DFT results

compound & symmetry & case & functional & remark & result & experiment \\
\hline
orthorhombic VTaZrY & Pmm2, No. 25 & lattice fixed to that of ScZrTaV & DFT-PBE & - & DOS near EF (about ±0.2 eV) 1.050 states/eV per atom; mean magnitude of the group velocity on the Fermi surface 3.202 10⁵ m/s & - \\
trigonal TiZrHfN3 & P3m1, No. 156 & -1% strain applied along the [0001] axis & DFT-PBEsol & - & volume per atom 10.8 A^3/atom & - \\
rhombohedral ordered HTa0.5Nb0.5O3 & R32, No. 155 & - & SevenNet-0 (machine-learned potential) & - & volume per atom 9.1 A^3/atom & - \\
hcp Tc & - & +2.4% strain applied along the [1-100] axis & DFT (r2SCAN) & - & volume per atom 14.4 A^3/atom & unstrained Tc (P63/mmc): volume 14.30 Å³/atom (diffraction) \\
Mn2AsP2 & P63/mmc & - & rev-vdW-DF2 & - & DOS near EF (about ±0.2 eV) 0.735 states/eV per atom & - \\
tetragonal Zr2MgAs3Cl & P4/mmm, No. 123 & - & DFT (r2SCAN) & - & DOS near EF (about ±0.2 eV) 0.238 states/eV per atom; G_VRH 48.75 GPa; polycrystalline Young's modulus (Hill) 123.0 GPa; stiffness matrix element C11 150.3 GPa; stiffness matrix element C12 80.27 GPa; stiffness matrix element C13 29.54 GPa & - \\
cubic RuZrPb2O6 & Fm-3m, No. 225 & - & DFT (r2SCAN) & - & calculated bandgap 0.00 eV & - \\
orthorhombic CrScH2 & Pmmm, No. 47 & - & MACE-MPA-0 (machine-learned potential) & - & volume per atom 10.5 A^3/atom & - \\
rhombohedral LuKS2 & R-3m, No. 166 & (10-10) biaxial strain, ε = -3% & DFT (r2SCAN) & - & lowest zone-centre optic mode frequency (negative when imaginary) 111.5 cm⁻¹; orientationally averaged electronic relative permittivity εr,∞ 4.659; n_avg (long-wavelength limit, mean over directions) 2.159 & - \\
orthorhombic AlB3P4 & Imm2, No. 44 & - & PBE+D3(BJ) & without LO-TO splitting & ω_max(Γ) 1016 cm⁻¹ & - \\
TiN & - & -1% strain applied along the [001] axis & MEAM (force field) & without LO-TO splitting & ω_max(Γ) 579 cm⁻¹ & - \\
half-Heusler PtScSb & F-43m, No. 216 & - & DFT (LDA) & - & electron effective mass 0.11 mₑ & - \\
AlN & - & (0001) biaxial strain, ε = +0.75% & PBE+D3(BJ) & - & energy difference ΔE with respect to the unstrained lattice 1.639 meV per atom; average in-plane normal stress (+ tensile, − compressive) 3.328 GPa & - \\
tetragonal InPS4 & I-4, No. 82 & (100) biaxial strain, ε = +1.5% & HSE06@PBE & - & calculated bandgap 3.39 eV & unstrained InPS4 (I-4): band gap 3.44 eV \\
Ni3B & Pnma & - & DFT-PBEsol & - & DOS near EF (about ±0.4 eV) 0.886 states/eV per atom & - \\
cubic perovskite ZrPbO3 & - & - & PET-OMat-S (machine-learned potential) & - & volume per atom 14.7 A^3/atom & ZrPbO3 (Pbam): volume 14.25 Å³/atom (300 K, diffraction) \\
monoclinic AlGaInAs3 & Cm, No. 8 & -1% strain applied along the [001] axis & DFT-PBEsol & - & maximum first-shell bond length around arsenic 2.634 angstrom; average strain perpendicular to the loading direction 0.341 % & - \\
SbAsSe2Te & - & 2D form & DFT-PBE & - & calculated smallest valence-to-conduction band gap at the same k-point 0.821 eV & - \\
cubic Pd5Zr & F-43m, No. 216 & - & DFT-PBEsol & - & DOS near EF (about ±0.2 eV) 0.730 states/eV per atom & - \\
MnP-type NiSi & - & (001) biaxial strain, ε = +3% & PET-OMat-S (machine-learned potential) & - & energy difference ΔE with respect to the unstrained lattice 15.18 meV per atom; average in-plane normal stress (+ tensile, − compressive) 6.494 GPa & - \\
VPtNi2Si4 & Pm & - & PET-OMat-S (machine-learned potential) & - & G_VRH 46.43 GPa; polycrystalline Young's modulus (Hill) 126.9 GPa; polycrystalline Poisson's ratio ν (Hill average) 0.366; polycrystalline longitudinal sound velocity 5.575 km/s; shear sound speed (polycrystalline) 2.560 km/s; elastic Debye temperature θD 356.9 K & - \\
trigonal ordered Cd0.5Zn0.5Se & P3m1, No. 156 & - & PBE0 & - & calculated smallest valence-to-conduction band gap at the same k-point 2.200 eV & Cd0.5Zn0.5Se (alloy, F-43m): band gap 2.1 eV (experimental value quoted from Adachi's 2009 compilation) \\
Eu2AgCuAs2 & P-6m2 & on the lattice of Eu2AgCuP2 & DFT-PBEsol & - & largest atomic spin magnetic moment 6.549 μB & - \\
tetragonal BiScPb2O6 & P4/mmm, No. 123 & at 3 GPa & DFT-PBE & - & volume per atom 14.4 A^3/atom & - \\
orthorhombic Ti2HfBa3O9 & Amm2, No. 38 & -1.2% strain applied along the [001] axis & DFT (r2SCAN) & - & lattice parameter a 12.09 angstrom; lattice constant b 5.805 angstrom; lattice parameter c 5.761 angstrom; crystal density 6.821 g/cm³; mean NN distance 2.108 angstrom; d_min(Ti–first shell) 1.866 angstrom & - \\
monoclinic ordered Sn0.375Si0.625 & Cm, No. 8 & under uniaxial strain of -3.6% in the [100] direction, other dimensions fixed & DFT (LDA) & - & mean NN distance 2.421 angstrom; d_min(Sn–first shell) 2.492 angstrom; maximum first-shell bond length around tin 2.699 angstrom & - \\
rutile ZnF2 & P42/mnm, No. 136 & +3% strain applied along the [001] axis & GW (G0W0@PBE) & - & calculated bandgap 6.73 eV & unstrained ZnF2 (P42/mnm): band gap 7.0 eV \\
orthorhombic MnGeO4 & Cmmm, No. 65 & - & DFT-PBE & - & lattice parameter a 6.305 angstrom; lattice constant b 6.348 angstrom; lattice parameter c 2.892 angstrom; crystal density 5.497 g/cm³; mean NN distance 1.892 angstrom; d_min(O–first shell) 1.892 angstrom & - \\
YInGa4Al2N8 & Pm & +2.4% uniaxial strain along [100] & PET-MAD-S 1.6 (machine-learned potential) & - & volume per atom 12.5 A^3/atom & - \\
monoclinic Ni3IrSi4 & Cc, No. 9 & -0.8% strain applied along the [001] axis & DFT (r2SCAN) & - & DOS near EF (about ±0.4 eV) 0.257 states/eV per atom; energy difference ΔE with respect to the unstrained lattice 0.705 meV per atom; σ (uniaxial, tension positive) -2.223 GPa & - \\
monoclinic LaSbTe3 & P21/m, No. 11 & - & DFT-PBE & - & volume per atom 33.5 A^3/atom & - \\
monoclinic Ga3ScO6 & Cm, No. 8 & - & rSCAN & - & calculated bandgap 3.40 eV & - \\